Computed values

Within r2SCAN, trigonal HfZrO (space group P3m1) is found to have an a-axis length of 3.237 Å, a length of lattice vector c of 5.185 Å, a calculated density of 10.08 g/cm3 and a mean nearest-neighbour distance of 2.309 Å.
Within r2SCAN, orthorhombic GeSi7 (space group Pmm2) (uniaxial strain ε = +3% along [001]) is found to have an a-axis length of 3.839 Å, a unit cell dimension b of 7.676 Å, a length of lattice vector c of 5.620 Å, a calculated density of 2.700 g/cm3, a mean nearest-neighbour distance of 2.370 Å and a shortest Si–neighbor distance in the first coordination shell of 2.363 Å.
Within HSE06+D3, HP1-SiS2 (space group P21/c) is found to have an a-axis length of 6.384 Å, a unit cell dimension b of 7.891 Å, a length of lattice vector c of 5.857 Å, a calculated density of 2.137 g/cm3, a mean nearest-neighbour distance of 2.123 Å and a conventional unit-cell parameter β of 103.8 deg. When SiS2 (orthorhombic, Ibam) is measured, the density is 2.04 g/cm³.
orthorhombic TiNi2 (space group Cmcm) (uniaxial strain ε = +2% along [010]) was studied in r2SCAN, where its a-axis length equals 7.695 Å, its unit cell dimension b equals 4.548 Å, its length of lattice vector c equals 4.177 Å, its calculated density equals 7.509 g/cm3, its mean nearest-neighbour distance equals 2.458 Å and its shortest Ni–neighbor distance in the first coordination shell equals 2.458 Å.
trigonal Ba2SrAs2 (space group P-3m1) (-0.75% biaxial strain parallel to (0001)) was studied in HSE06, where its a-axis length equals 5.412 Å, its length of lattice vector c equals 7.159 Å, its calculated density equals 4.682 g/cm3, its mean nearest-neighbour distance equals 3.256 Å, its shortest As–neighbor distance in the first coordination shell equals 3.206 Å and its longest As–neighbour distance in the first coordination sphere equals 3.674 Å.
Within PBEsol, monoclinic TeO2 (space group C2) (P = 4.5 GPa) is found to have an a-axis length of 6.854 Å, a unit cell dimension b of 4.486 Å, a length of lattice vector c of 5.263 Å, a calculated density of 6.564 g/cm3, a mean nearest-neighbour distance of 1.949 Å and a shortest O–neighbor distance in the first coordination shell of 1.931 Å. As measured, TeO2 (tetragonal, P41212) at ambient pressure has a density of 5.99 g/cm³ (298 K, X-ray density).
Within r2SCAN, WAl5 (space group R32) is found to have an a-axis length of 4.893 Å, a length of lattice vector c of 13.13 Å, a calculated density of 5.835 g/cm3, a mean nearest-neighbour distance of 2.712 Å, a shortest W–neighbor distance in the first coordination shell of 2.716 Å and a longest W–neighbour distance in the first coordination sphere of 2.825 Å. In the lab, WAl5 (P63) shows a density of 5.742 g/cm³ (X-ray).
Within r2SCAN, ScRhTe (space group F-43m) is found to have an a-axis length of 6.282 Å, a calculated density of 7.380 g/cm3 and a mean nearest-neighbour distance of 2.720 Å.
Cs2K2Mg4SbAs3 (space group I4mm) (+1.5% biaxial strain in the (001) plane) was studied in HSE06, where its a-axis length equals 6.705 Å, its length of lattice vector c equals 16.82 Å, its calculated density equals 3.460 g/cm3, its mean nearest-neighbour distance equals 3.044 Å, its shortest Sb–neighbor distance in the first coordination shell equals 2.905 Å and its longest Sb–neighbour distance in the first coordination sphere equals 2.905 Å.
Within PBEsol, trigonal Ta2W2MoN5 (space group P3m1) (uniaxial strain ε = +0.8% along [0001]) is found to have an a-axis length of 2.875 Å, a length of lattice vector c of 14.38 Å, a calculated density of 14.44 g/cm3, a mean nearest-neighbour distance of 2.181 Å, a shortest N–neighbor distance in the first coordination shell of 2.152 Å and a longest N–neighbour distance in the first coordination sphere of 2.229 Å.
orthorhombic AgCNS (space group Pnnm) (-0.75% biaxial strain parallel to (001)) was studied in HSE06, where its a-axis length equals 7.147 Å, its unit cell dimension b equals 11.40 Å, its length of lattice vector c equals 4.293 Å, its calculated density equals 3.151 g/cm3, its mean nearest-neighbour distance equals 1.546 Å and its shortest C–neighbor distance in the first coordination shell equals 1.158 Å. Experimentally, AgCNS (Pnnm) has a = 7.043, b = 11.219, c = 4.083 Å (diffraction, on the paper's own axes). Experimentally, unstrained AgCNS (C2/c) has a density of 3.746 g/cm³.
tetragonal Sc3Ru2Tl (space group P4/mmm) was studied in r2SCAN, where its a-axis length equals 3.282 Å, its length of lattice vector c equals 10.29 Å, its calculated density equals 8.111 g/cm3, its mean nearest-neighbour distance equals 2.811 Å and its average nearest-neighbor distance around Ru (CN = 8) equals 2.778 Å.
Within r2SCAN, tetragonal BaRuAs (space group P4/nmm) (-2% biaxial strain parallel to (001)) is found to have an a-axis length of 4.115 Å, a length of lattice vector c of 10.09 Å, a calculated density of 6.090 g/cm3, a mean nearest-neighbour distance of 2.729 Å, a shortest Ru–neighbor distance in the first coordination shell of 2.424 Å and a longest Ru–neighbour distance in the first coordination sphere of 2.424 Å.
Within r2SCAN, monoclinic Cd2Zn2Se3Te (space group Pm) is found to have an a-axis length of 6.983 Å, a unit cell dimension b of 4.243 Å, a length of lattice vector c of 7.337 Å, a calculated density of 5.500 g/cm3, a mean nearest-neighbour distance of 2.526 Å and a conventional unit-cell parameter β of 90.01 deg.
Within r2SCAN, trigonal GaB2P3 (space group P3m1) (-1.6% biaxial strain parallel to (0001)) is found to have an a-axis length of 3.357 Å, a length of lattice vector c of 8.562 Å, a calculated density of 3.663 g/cm3, a mean nearest-neighbour distance of 2.016 Å, a shortest Ga–neighbor distance in the first coordination shell of 2.206 Å and a longest Ga–neighbour distance in the first coordination sphere of 2.329 Å.
orthorhombic InGa6As5Sb2 (space group Imm2) was studied in r2SCAN, where its a-axis length equals 4.143 Å, its unit cell dimension b equals 4.151 Å, its length of lattice vector c equals 41.04 Å, its calculated density equals 5.417 g/cm3, its mean nearest-neighbour distance equals 2.520 Å and its shortest As–neighbor distance in the first coordination shell equals 2.481 Å.
tetragonal Ni5SiAs (space group P4/mmm) (uniaxial strain ε = -1% along [001]) was studied in r2SCAN, where its a-axis length equals 3.599 Å, its length of lattice vector c equals 6.246 Å, its calculated density equals 8.139 g/cm3, its mean nearest-neighbour distance equals 2.364 Å, its shortest Ni–neighbor distance in the first coordination shell equals 2.339 Å and its longest Ni–neighbour distance in the first coordination sphere equals 2.545 Å.
orthorhombic Na3Ba2CaP2Sb (space group Amm2) was studied in r2SCAN, where its a-axis length equals 4.692 Å, its unit cell dimension b equals 13.61 Å, its length of lattice vector c equals 8.032 Å, its calculated density equals 3.675 g/cm3 and its mean nearest-neighbour distance equals 3.077 Å.
orthorhombic CaLaCu (space group Cmcm) was studied in r2SCAN, where its a-axis length equals 3.909 Å, its unit cell dimension b equals 21.23 Å, its length of lattice vector c equals 4.482 Å, its calculated density equals 4.332 g/cm3 and its mean nearest-neighbour distance equals 3.014 Å.
Within r2SCAN, tetragonal Mn2C (space group I4/mcm) is found to have an a-axis length of 5.008 Å, a length of lattice vector c of 4.514 Å, a calculated density of 7.151 g/cm3, a mean nearest-neighbour distance of 2.169 Å and an average nearest-neighbor distance around C (CN = 10) of 2.187 Å.
Within r2SCAN, monoclinic H2CdO2 (space group Cm) (+3% biaxial strain parallel to (001)) is found to have an a-axis length of 6.773 Å, a unit cell dimension b of 10.53 Å, a length of lattice vector c of 3.401 Å, a calculated density of 4.778 g/cm3, a mean nearest-neighbour distance of 1.231 Å and a shortest Cd–neighbor distance in the first coordination shell of 2.266 Å. Measurements on H2CdO2 (Cm) find b = 10.223 Å (X-ray diffraction, on the paper's own axes). Measurements on unstrained H2CdO2 (γ, monoclinic Im, Cm) find a density of 4.81 g/cm³ (powder, directly measured density, not X-ray).
monoclinic ScSb2Se2S2Br (space group C2/m) was studied in r2SCAN+D3(BJ), where its a-axis length equals 12.55 Å, its unit cell dimension b equals 3.804 Å, its length of lattice vector c equals 9.403 Å, its calculated density equals 4.902 g/cm3, its mean nearest-neighbour distance equals 2.688 Å and its conventional unit-cell parameter β equals 117.0 deg.
tetragonal LaCo2BGe (space group I4mm) was studied in r2SCAN, where its a-axis length equals 3.725 Å, its length of lattice vector c equals 11.00 Å, its calculated density equals 7.400 g/cm3 and its mean nearest-neighbour distance equals 2.272 Å.
Within r2SCAN, tetragonal BeCdSn2P4 (space group I-4) is found to have an a-axis length of 5.637 Å, a length of lattice vector c of 11.35 Å, a calculated density of 4.446 g/cm3 and a mean nearest-neighbour distance of 2.335 Å.